Simulation summary

Task: estimate the rev-vdW-DF2 result for VSe2 in P-3m1.
Answer: V/N 20 Å3/atom

Q: What does DFT (LDA) give for Sr2Ag2Bi2Se3S3 in No. 6 (1 + 1 superlattice) (remark: doubtful)?
A: The directional harmonic mean hole mass ⟨1/mh*⟩⁻¹ is 1.193 m₀.

Q: What does DFT (r2SCAN) give for BaNiRuGe2 in No. 119?
A: The density of states N(E) averaged over approximately EF ± 0.4 eV is 0.354 states/eV per atom.

Task: estimate the DFT (LDA) result for GdYIn2Al4 in No. 123 (1 + 1 superlattice).
Answer: total magnetic moment per atom 0.9 Bohr magnetons per atom

Task: estimate the PET-OMat-S (machine-learned potential) result for HfCoB3 in No. 63.
Answer: Debye temperature from elastic wave velocities 692.9 K

Task: estimate the hybrid DFT (HSE06) result for Sc2VPO8 in P2/c (2 + 2 superlattice).
Answer: V/N 11 Å3/atom

Task: estimate the hybrid DFT (HSE06) result for Y4CdPdAg2 in P4/nmm (2 + 2 superlattice).
Answer: calculated bandgap energy 0.0 eV

Q: What does hybrid DFT (HSE06) give for NbN in No. 189 (remark: doubtful: it includes the strain energy of another functional's geometry)?
A: The ΔEf is -1.3 eV/atom.
In experiments on NbN (hexagonal), the formation enthalpy is -56.8 kcal/mol.

Q: What does hybrid DFT (HSE06) give for SrNi2GaSi in No. 129 (remark: doubtful: it relaxed to a cell whose proportions differ from the given one's by over 8%)?
A: The density of states N(E) averaged over approximately EF ± 0.4 eV is 0.457 states/eV per atom.

Task: estimate the hybrid DFT (HSE06) result for HfZrCu2SnSiP2 in No. 25 (1 + 1 superlattice).
Answer: V/N 16 Å3/atom

Q: What does hybrid DFT (HSE06) give for Ti2Cu3 in I4/mmm?
A: The density of states N(E) averaged over approximately EF ± 0.4 eV is 0.440 states/eV per atom, the spin polarization near the Fermi level is -8.21 % and the maximum local spin moment is 0.662 Bohr magnetons.

Q: What does hybrid DFT (HSE06) give for BaGe2 in No. 164?
A: The density of states N(E) averaged over approximately EF ± 0.4 eV is 0.104 states/eV per atom.

Task: estimate the WC result for L10 TiIr.
Answer: density of states N(E) averaged over approximately EF ± 0.4 eV 0.939 states/eV per atom

Task: estimate the MACE-MPA-0+D3(BJ) (machine-learned potential) result for GeSeS in No. 7 (1 + 1 superlattice).
Answer: bulk modulus B0 18 GPa

Task: estimate the DFT (r2SCAN) result for Pt2Cu3Au3 in No. 13 (2 + 2 superlattice).
Answer: theoretical density 16.36 g cm⁻³, mean NN distance 2.639 Å, a-axis length 9.233 Å, lattice constant b 5.543 Å, c 4.740 Å and conventional unit-cell parameter β 101.4 degrees

Task: estimate the DFT (r2SCAN) result for FeN2 in Pnnm.
Answer: calculated bandgap energy 0.0 eV

Task: estimate the DFT-PBEsol result for Cr3Si in No. 223.
Answer: V/N 11 Å3/atom
As measured, it has a volume of 11.81 Å³/atom (diffraction).

Q: What does DFT-PBEsol give for TlRbLi2TeSe in No. 25 (3 + 3 superlattice)?
A: The average distance between Se and its 4 nearest neighbours is 2.596 Å.

Q: What does DFT-PBEsol give for Cs5KAs2 in No. 187?
A: The ΔEf is -0.3 eV/atom.

Task: estimate the DFT-PBEsol result for La2Ni4InPb in P2/m (2 + 2 superlattice).
Answer: density of states N(E) averaged over approximately EF ± 0.4 eV 0.708 states/eV per atom

Q: What does AM05 give for CdHgSn2Se2 in No. 49 (1 + 1 superlattice) (remark: doubtful)?
A: The density of states N(E) averaged over approximately EF ± 0.4 eV is 0.188 states/eV per atom.

Task: estimate the DFT-PBEsol result for LaTaO4 in No. 13.
Answer: ΔEf -3.3 eV/atom

Q: What does MACE-MPA-0 (machine-learned potential) give for Rh2Ag in No. 164?
A: The bulk modulus B0 is 168 GPa.

Task: estimate the DFT-PBEsol result for Co2PtCu3 in No. 38.
Answer: ΔEf 0.1 eV/atom

Task: estimate the DFT-PBEsol result for Nb2Co2SiGe in No. 11 (2 + 2 superlattice).
Answer: V/N 13 Å3/atom

Task: estimate the DFT (r2SCAN) result for Ti2TaVN2 in No. 99.
Answer: ΔEf -1.3 eV/atom

Task: estimate the SCAN result for tetragonal Pt2Si.
Answer: density of states N(E) averaged over approximately EF ± 0.4 eV 0.257 states/eV per atom

Q: What does PET-OMat-S (machine-learned potential) give for CuF2 in P42/mnm?
A: The V/N is 12 Å3/atom.
In the lab, CuF2 (P21/c) shows a volume of 11.45 Å³/atom (diffraction).

Task: estimate the HISS result for ZrTiNb4Cd2 in No. 47 (2 + 2 superlattice).
Answer: density of states N(E) averaged over approximately EF ± 0.4 eV 0.837 states/eV per atom

Task: estimate the DFT (r2SCAN) result for ZrSnO4 in No. 59 (2 + 2 superlattice).
Answer: V/N 11 Å3/atom

Task: estimate the DFT-PBEsol result for CsRbZn2P2 in P-3m1.
Answer: ΔEf -0.4 eV/atom

Q: What does TASK give for CrRu5 in No. 123?
A: The density of states N(E) averaged over approximately EF ± 0.4 eV is 1.104 states/eV per atom.